Within r2SCAN, cadmium orthosilicate (Cd$_{2}$SiO$_{4}$) in Fddd, no. 70 is found to have a compression modulus of 130 GPa. When Cd2SiO4 (Fddd) is measured, the bulk modulus is 119.2 GPa (single crystal, 298 K, single-crystal X-ray diffraction in a diamond-anvil cell to 9.51 GPa). Within r2SCAN, antiperovskite Ca$_{3}$NSb (nonmagnetic calculation) is found to have a computed E$_{gap}$ of 0.74 eV.